DFT results

formula, symmetry, system, method, remark, result, experiment
LaBiCr2O6, R3, at 5 GPa, LDA+U, -, maximum site-projected spin moment 2.818 μ_B, -
Pb2SSe, -, sheet, LAK, doubtful, electron affinity χ 2.51 eV, -
Fe5Ni3, Cmmm, (100) in-plane biaxial strain of +2.4%, LDA, doubtful, unit-cell edge length a 4.763 angstrom; b 14.30 angstrom; unit-cell edge length c 2.462 angstrom; density ρ 9.019 g/cm^3; mean distance to the closest neighbouring atom 2.372 angstrom; d_min(Fe–first shell) 2.363 angstrom, -
YGaS3, R3c, at 0.5 GPa, PBE0@PBE, -, computed energy gap 3.84 eV, -
Sr2NdMn2O7, I4/mmm, -, PBE+U, -, unit-cell edge length a 3.901 angstrom; unit-cell edge length c 20.13 angstrom, -
WC-type NbN, -, at 2.5 GPa, PBE, -, unit-cell edge length a 2.952 angstrom; unit-cell edge length c 2.874 angstrom; density ρ 8.187 g/cm^3; mean distance to the closest neighbouring atom 2.229 angstrom; d_min(N–first shell) 2.229 angstrom; distance from N to its farthest first-shell neighbor 2.229 angstrom, "NbN (P-6m2) at ambient pressure: a = 2.94, c = 2.79 Å (diffraction); NbN (hexagonal) at ambient pressure: density 8.4 g/cm³"
Pr2NiTiO6, Fm-3m, at 8 GPa, r²SCAN, -, magnetization M 0.60 μ_B/atom, -
Hf2ZrGeO8, P-4m2, -, MACE-MPA-0 (machine-learned potential), -, atomic volume 11.2 A^3/atom, -
Hf2Ta3MoC6, Cm, -, PBE, -, D(E) averaged from about 0.4 eV below to about 0.4 eV above E_F 0.320 states/eV per atom, -
ordered Sc0.75In0.25N, R-3m, -, r²SCAN+D3(BJ), -, one-third of the trace of the high-frequency dielectric tensor 8.653; zero-frequency electronic refractive index (directional average) 2.942, -
GeSnS3Se, P3m1, (0001) in-plane biaxial strain of -3%, r²SCAN+D3(BJ), -, unit-cell edge length a 3.472 angstrom; unit-cell edge length c 12.17 angstrom; density ρ 4.787 g/cm^3; mean distance to the closest neighbouring atom 2.489 angstrom; d_min(Ge–first shell) 2.422 angstrom; distance from Ge to its farthest first-shell neighbor 2.425 angstrom, -
WSeTe, -, isolated sheet, SevenNet-l3i5 (machine-learned potential), without LO-TO splitting, top zone-centre optical mode 269 1/cm, -
Ta2NbW2C5, R-3m, at 5 GPa, CHGNet 0.3.0 (machine-learned potential), -, atomic volume 10.8 A^3/atom, -
2H-AgGaO2, P63/mmc, (0001) in-plane biaxial strain of -3.6%, rSCAN, -, computed minimum direct band gap 2.095 eV, unstrained AgGaO2 (Pna21): band gap 2.19 eV (powder)
LaZrNO2, Pmma, -, r²SCAN, -, atomic volume 14.4 A^3/atom, -
γ-Ge3N4, Fd-3m, -, PBEsol, -, ε_s 15.6, "Ge3N4 (amorphous): static permittivity 8 (film, vapor deposited, average over growth temperatures)"